[HSE06+D3(BJ)] β-SeO2, +1.6% (001) biaxial strain (remark: without LO-TO splitting): highest zone-center phonon = 966 cm⁻¹
[PBEsol] scheelite LuVO4, ε_biax = +1% in the (110) plane, all other strains zero (remark: without LO-TO splitting): highest zone-center phonon = 818 cm⁻¹; vs measured: unstrained LuVO4 (I41/a): highest zone-centre phonon = 830 cm⁻¹ (Raman)